crystal, symmetry, system, method, remark, result, measured
YSF, P63/mmc, -, r2SCAN, -, total magnetic moment per atom 0.00 μB/atom, -
rhombohedral AlOsRu6Ti6, #148, (11-20) face, r2SCAN, -, work function Φ 4.26 eV, -
VNi2Be, P63/mmc, "(10-13) surface, no spin", PBEsol, -, work function Φ 4.63 eV, -
PaPdGa4Sn, Pmm2, -, r2SCAN, -, G 47 GPa; E 122 GPa, -
monoclinic ReCuO4, #14, -, r2SCAN+U, -, total magnetic moment per atom 0.00 μB/atom, -
rhombohedral Ir2YLa3, #166, -, r2SCAN, the magnetic order is undecided, maximum magnetic moment on an individual atom 0.03 μ_B; spontaneous magnetization 0.04 T; magnitude of the spin polarization at the Fermi level 5 %, -
hexagonal GaCo3, #194, (11-20) face, r2SCAN, -, specific surface energy 1.71 J m⁻², -
BaLaAlO4, P212121, (012) surface, r2SCAN, -, specific surface energy 1.15 J m⁻², -
NaNi2Pt4Au3, R-3m, -, r2SCAN, -, maximum magnetic moment on an individual atom 1.22 μ_B; spontaneous magnetization 0.00 T; magnitude of the spin polarization at the Fermi level 0.00 %; E(lowest non-FM order) − E(FM) -4 meV per magnetic atom, -
Cu4Sn2I, R-3m, -, r2SCAN+rVV10, -, calculated band gap E_g 0.00 eV, -
orthorhombic TiLuO3, #62, -, r2SCAN, -, total magnetic moment per atom 0.20 μB/atom, -
orthorhombic Al4PS2Br5, #36, -, an optimally tuned hybrid with spin-orbit coupling, -, calculated band gap E_g 5.80 eV, -
tetragonal TiTl4O4, #82, start: r²SCAN, G0W0@r2SCAN, -, minimum direct G0W0 band gap (r2SCAN starting point) 3.01 eV; G₀W₀/r²SCAN gap difference E_g(direct) − E_g(fundamental) 0.20 eV, -
monoclinic Sn6Cu3Ir8Zr7Sc3Li4Sb4, #8, -, r2SCAN, -, calculated minimum direct band gap 0.71 eV, -
orthorhombic GaLiO2, #62, -, r2SCAN, -, electronic part of the relative permittivity at the r²SCAN level 3.19, "GaLiO2 (Pna21): electronic permittivity = 3.02 (along c, by spectroscopic ellipsometry)"
trigonal Na2VP2O8, #147, -, r2SCAN+U, -, density ρ 2.88 g/cm³; energy relative to competing phases 36 meV atom⁻¹, -
KBa2SrRu2O9, P63/mmc, (10-14) surface, r2SCAN, -, work function Φ 3.39 eV, -
hexagonal PbPd5, #191, (20-21) face, r2SCAN, perhaps lowered by a distortion, specific surface energy 0.89 J m⁻², -
orthorhombic Cu6La9Sr2BaN12, #38, -, r2SCAN, -, density ρ 6.58 g/cm³; energy relative to competing phases 35 meV atom⁻¹; cohesive energy (E_coh) 5.10 eV atom⁻¹; density of states at the Fermi level 0.21 per eV per atom, -
SrCdHf2O6, R-3, -, r2SCAN, -, total magnetic moment per atom 0.00 μB/atom, -
tetragonal Be2Ge3As2Te, #115, -, r2SCAN+rVV10, -, density ρ 5.07 g/cm³; energy relative to competing phases 14 meV atom⁻¹; cohesive energy (E_coh) 3.80 eV atom⁻¹, -
triclinic Nb4Ag3O12, #2, -, r2SCAN, -, average volume per atom 13.2 Å³ per atom, -
PtGe2Se6, C2/m, neutral Se vacancy, r2SCAN+D4, -, total magnetic moment change ΔM upon vacancy formation 0.00 μ_B, -
orthorhombic BiAu3Pt2Pd4, #44, (001) face, r2SCAN+rVV10, -, specific surface energy 1.51 J m⁻², -
triclinic Hf12O23, #1, spin polarization neglected, r2SCAN, -, density ρ 10.08 g/cm³; cohesive energy (E_coh) 7.77 eV atom⁻¹, -
cubic Sn3N4, #220, -, HSE06, -, calculated minimum direct band gap 1.30 eV; density ρ 6.59 g/cm³; energy relative to competing phases 365 meV atom⁻¹, "Sn3N4 (Fd-3m): band gap = 1.6 eV (powder, soft X-ray absorption and emission spectroscopy); Sn3N4 (γ, spinel, Fd-3m): density = 7.42 g/cm³"
tetragonal UCe2CaO8, #139, -, HSE06, -, enthalpy of formation -3.36 eV atom⁻¹, -
cubic K3Ge13Si4, #227, -, r2SCAN, -, total magnetic moment per atom 0.00 μB/atom, -
orthorhombic AlNaTe2, #43, -, r2SCAN+rVV10, -, enthalpy of formation -0.81 eV atom⁻¹, -
cubic Pt15Rh4Ti13N6, #221, (100) face, PBEsol, -, specific surface energy 2.20 J m⁻², -
monoclinic Al2CaO4, #11, -, PBE0, -, calculated minimum direct band gap 7.66 eV; density ρ 3.64 g/cm³; energy relative to competing phases -1 meV atom⁻¹, Al2CaO4 (P21/c): density = 2.98 g/cm³
Be(NO3)2, I-42d, -, HSE06, -, calculated minimum direct band gap 5.87 eV, -